{"compound": "Ni3VZr2", "space_group": "R-3m, #166", "method": "LDA", "volume [Å³/atom]": 14}
{"compound": "Mn4N", "space_group": "Pm-3m, #221", "system": "-0.8% [111] uniaxial strain", "method": "LDA", "volume [Å³/atom]": 10, "measured": "unstrained Mn4N (Pm-3m): volume 11.57 Å³/atom (diffraction)"}
{"compound": "AlGaInSb3", "space_group": "Cm, #8", "system": "+3% [001] uniaxial strain", "method": "PBEsol", "volume [Å³/atom]": 31}
{"compound": "InNb6Ti", "space_group": "Amm2, #38", "system": "1.5 GPa", "method": "r²SCAN", "volume [Å³/atom]": 18}